crystal	theory	largest atomic magnetic moment [μB]	net magnetization [T]	energy change from FM to the most stable non-FM ordering [meV per magnetic atom]	measured
brannerite-type CoV2O6	r2SCAN+U+rVV10	2.56	0.00	-1	ordered moment 4.77 μB (for Co, 4 K, neutron powder diffraction), saturation moment per atom 0.5 μB (powder, in a saturating field, 2 K, SQUID-VSM)